Simulation summary

Au2MgSiS3Se (Cm) by PET-OMat-S (machine-learned potential) -> V/N 22.8 Å3/atom
stannite-type CuMn2InSe4 by SevenNet-0 (machine-learned potential) -> V/N 25.6 Å3/atom
C2H6Zn (P21/c), at 4 GPa by PET-MAD-S 1.6+D3(BJ) (machine-learned potential) -> V/N 7.6 Å3/atom
Ta2Ni5Pd5 (Pmmm), -1% uniaxial strain along [010] by EAM (force field) -> V/N 13.8 Å3/atom
HfPdCuIn (F-43m) by SevenNet-0 (machine-learned potential) -> V/N 17.3 Å3/atom
AlB2-type CrB2 (P6/mmm) by SCAN -> V/N 7.8 Å3/atom [expt.: volume = 7.82 Å³/atom (diffraction)]
AlSiSb (P3m1) by r²SCAN -> V/N 26.3 Å3/atom
ZrCuGe2 (P4/nmm) by DFT-LDA -> V/N 15.8 Å3/atom